Computed values

| Crystal | Symmetry | System | Theory | Remark | Result | experiment |
|---|---|---|---|---|---|---|
| lanthanum cobaltite | Imma | - | BEEF-vdW | - | calculated band gap 0.00 eV | LaCoO3 (R-3c): band gap = 0.3 eV |
| ordered InAs0.4Sb0.6 | R-3m | - | PBEsol | - | lowest zone-center optical phonon frequency (negative if imaginary) 39.58 cm-1 | - |
| wurtzite indium antimonide | - | -0.75% uniaxial strain along [0001] | PBEsol | - | atomic volume 34.5 A^3/atom | unstrained InSb (F-43m): volume = 33.85 Å³/atom (diffraction) |
| TaTi2Si3C6 | P3m1 | - | PBEsol+SOC | doubtful: the average over energy may be far from the value at the Fermi level itself, and can even change the other way | electronic DOS in a window of about ±0.4 eV centered on the Fermi energy 0.261 states/eV per atom | - |
| Zn4Ag3 | I4/mmm | - | PBEsol | without LO-TO splitting | ω_max(Γ) 184 cm-1 | - |
| MnC4 | Pnnm | on the lattice of MnB4 | PBEsol | without LO-TO splitting | ω_max(Γ) 1451 cm-1 | - |
| CsKNa2Se2 | P4mm | - | PBEsol | - | atomic volume 30.8 A^3/atom | - |
| ordered Si0.5Ge0.5O2 | P1 | - | LDA | doubtful: it includes the strain energy of another functional's geometry | mixing enthalpy with respect to C2 GeO2 and C2 SiO2 15.17 meV/atom | - |
| BeZnPb2P2As2 | P1 | - | HSE06 | - | atomic volume 23.5 A^3/atom | - |
| Bi2S2Se | R-3m | - | r2SCAN+D3(BJ) | - | atomic volume 27.1 A^3/atom | - |
| NaLiZrSe3 | C2/m | -1.6% biaxial strain in the (001) plane | PBEsol | without LO-TO splitting | ω_max(Γ) 292 cm-1 | - |
| ordered Hg0.375Zn0.625S | P3m1 | - | PET-OMat-S (machine-learned potential) | - | atomic volume 22.6 A^3/atom | - |
| HfPtPb | F-43m | on the lattice of HfNiPb | r2SCAN0 | - | calculated smallest valence-to-conduction band gap at the same k-point 3.481 eV | - |
| Ag4Al | I4/m | - | HSE06 | - | calculated band gap 0.00 eV | - |
| TeAsCl | P63mc | -2.4% uniaxial strain along [1-100] | LDA | - | calculated band gap 1.22 eV | - |
| Ba2Ag | I4/mmm | - | r²SCAN | - | formation energy per atom -0.18 eV atom⁻¹ | - |
| PtCoO2 | R-3m | +1.2% biaxial strain in the (0001) plane | r²SCAN | - | elastic strain energy 4.360 meV/atom; average in-plane stress (σxx + σyy)/2 (tensile > 0) 5.546 GPa | - |
| YMn2Zn | R3m | - | PBEsol | - | elastic constant C13 58.98 GPa; elastic constant C33 142.8 GPa; elastic constant C44 48.17 GPa; largest local spin magnetic moment μ_spin 0.489 μB; Poisson's ratio (Voigt–Reuss–Hill average) 0.256; longitudinal sound speed in the polycrystalline material 4.734 km s⁻¹ | - |
| MgInGaO4 | R3m | -3% biaxial strain in the (0001) plane | r²SCAN | - | lattice parameter a 3.242 Å; cell length c 26.02 Å; mass density 5.739 g/cm^3; mean nearest-neighbor separation 1.964 Å; minimum first-shell distance around O 1.873 Å; distance from O to its farthest first-shell neighbor 2.171 Å | - |
| CaPdBi2O6 | R3 | - | PBEsol | doubtful | average high-frequency dielectric constant 7.712; zero-frequency electronic refractive index (directional average) 2.777 | - |
| HfS3 | P21/m | +1.8% shear strain between [100] and [010] | HSE06+D3 | - | mean nearest-neighbor separation 2.312 Å; minimum first-shell distance around S 2.056 Å; distance from S to its farthest first-shell neighbor 2.696 Å | - |
| AgBaIrH6 | F-43m | - | PET-MAD-S 1.6 (machine-learned potential) | without LO-TO splitting | ω_max(Γ) 2009 cm-1 | - |
| Al2BSb3 | I-4m2 | - | HSE06 | - | calculated smallest valence-to-conduction band gap at the same k-point 0.706 eV | - |
| Rb2P5N | Fmmm | - | PBEsol | - | hole effective mass mh* harmonically averaged over directions 0.330 mₑ; maximum phonon frequency at Γ (simulation cell) 1279 cm-1 | - |